First-principles data

1T-PdTe2, under uniaxial strain of -4.5% in the [11-20] direction; GGA-PBEsol; mean transverse strain 1.779 %
InB2N2P (P3m1); GGA-PBEsol; volume 11.0 Å³/atom
AgAu (P4/mmm); GGA-PBE; density of states within about 0.4 eV of the Fermi level 0.276 states/eV per atom; energy of mixing from Au and Ag in the Fm-3m structure -61.70 meV/atom
InGaAl2P4 (#111); DFT-LDA (remark: doubtful); electron effective mass 0.19 m_e
perovskite MgCNi3, biaxial ε∥ = -2.4%, (001) plane; revPBE; volume 11.0 Å³/atom
MgZnSe2 (R-3m), -2.4% uniaxial strain along [0001]; GGA-PBEsol; volume 19.1 Å³/atom
D022 TaAl3 (I4/mmm), at 6 GPa; rev-vdW-DF2; density of states within about 0.2 eV of the Fermi level 0.144 states/eV per atom
BAl2PAs2 (#156); PET-OMat-S (machine-learned potential) (remark: doubtful); mean lattice thermal conductivity at 300 K 37.24 W/(m K); lattice thermal conductivity across the c axis at 300 K 41.35 W/(m K); lattice thermal conductivity along the c axis at 300 K 29.03 W/(m K); mean lattice thermal conductivity at 300 K with a single isotope of each element 37.46 W/(m K)
wurtzite ZnO (#186), biaxial ε∥ = +1.2%, (0001) plane; GGA-PBEsol; strain normal to the (0001) plane -1.259 %
Hf3TaB8 (#191); GGA-PBEsol; elastic constant C33 457.0 GPa; elastic constant C44 271.4 GPa; highest zone-centre vibration of the computed cell 818.1 cm⁻¹; energy of mixing from HfB2 and TaB2 in the P6/mmm structure -8.843 meV/atom; Poisson's ratio (Hill average) 0.161; longitudinal speed of sound in a polycrystal 7.199 km/s
α-quartz SiO2 (P3121), at 2 GPa; GGA-PBEsol (remark: without LO-TO splitting); highest zone-center phonon 1131 cm-1 [experiment: SiO2 (P3221) at ambient pressure: highest zone-centre phonon = 1157 cm⁻¹ (1.5 K, infrared reflectivity fit)]
MoGeC2 (#160); GGA-PBE; theoretical band gap 0.00 eV
cristobalite-like BPO4; PBE0@PBE; theoretical band gap 10.19 eV
MoZrTiN3 (#107); SCAN (remark: doubtful: it includes the strain energy of another functional's geometry); formation energy -1.36 eV/atom
ordered Cs0.25Na0.75I (#221); GGA-PBEsol; formation energy -1.38 eV/atom
Be4Te3S (P-43m); PET-OMAD-S (machine-learned potential); bulk modulus 63 GPa
anatase HfO2 (#141); GGA-PBEsol (remark: doubtful); Poisson's ratio (Hill average) 0.383; longitudinal speed of sound in a polycrystal 5.580 km/s [experiment: HfO2 (phase not stated): Poisson's ratio = 0.25 (bulk value)]
TiWAlC (#186); r²SCAN; density of states within about 0.2 eV of the Fermi level 0.418 states/eV per atom
antifluorite K2O (Fm-3m); GW (G0W0 from PBEsol); theoretical smallest direct gap 3.852 eV
ordered GaP0.5As0.5 (#166), fixed Al2PAs cell; WC; density of states within about 0.2 eV of the Fermi level 0.454 states/eV per atom; mean Fermi velocity 8.487 10⁵ m/s
BN (F-43m), -1% uniaxial strain along [110]; GGA-PBEsol; bulk modulus 397 GPa [experiment: unstrained BN (zinc blende, F-43m): bulk modulus = 395 GPa (single crystal, 295 K, x-ray diffraction in diamond anvil cell)]
rock-salt PbTe (#225); GGA-PBEsol; density 8.318 g/cm³; mean distance to the nearest neighbour 3.221 Å; lattice constant a 6.442 Å; mean distance from the Pb site to its 6 nearest neighbours 3.221 Å [experiment: density = 8.16 g/cm³ (300 K), a = 6.46 Å (single crystal, 300 K)]
alpha-GeTe (#160), biaxial ε∥ = -2%, (0001) plane; GGA-PBE; energy relative to the unstrained cell 6.341 meV/atom; mean in-plane stress, positive in tension -1.827 GPa
ScAg2Al (#225); PET-OMAD-S (machine-learned potential) (remark: without LO-TO splitting); highest zone-center phonon 236 cm-1